r2SCAN run on Rb2KAg9Au6 (No. 191) finished: average volume per atom = 22.2 Å³ per atom
r²SCAN+U run on KNa2CaFe2(PO4)3 (C2/c) finished: average volume per atom = 12.3 Å³ per atom
r²SCAN+rVV10 run on BeSiS3 (No. 21) finished: average volume per atom = 17.7 Å³ per atom
r2SCAN run on Cu2SnO3 (No. 2) finished: average volume per atom = 13.5 Å³ per atom
r²SCAN+rVV10 run on VTcS4 (No. 57) finished: average volume per atom = 17.3 Å³ per atom
r²SCAN+D4 run on Li2Ag4Te3 (No. 14) finished: average volume per atom = 22.2 Å³ per atom
r2SCAN run on Sc2InS4 (Fd-3m) finished: average volume per atom = 22.6 Å³ per atom
r2SCAN run on BaSiF6 (No. 148) finished: average volume per atom = 13.0 Å³ per atom [lab value: BaSiF6 (R-3m): volume = 13.08 Å³/atom (diffraction)]
r²SCAN+U run on BiFeO3 (Cm) finished: average volume per atom = 13.6 Å³ per atom [lab value: BiFeO3 (R3c): volume = 12.46 Å³/atom (298 K, diffraction)]
r2SCAN run on ZnBeTe2 (P-4m2) finished: average volume per atom = 25.6 Å³ per atom
r²SCAN+rVV10 run on AuAlO2 (No. 33) finished: average volume per atom = 13.6 Å³ per atom
r²SCAN+rVV10 run on ordered BeTe0.75S0.25 (No. 121) finished: average volume per atom = 20.1 Å³ per atom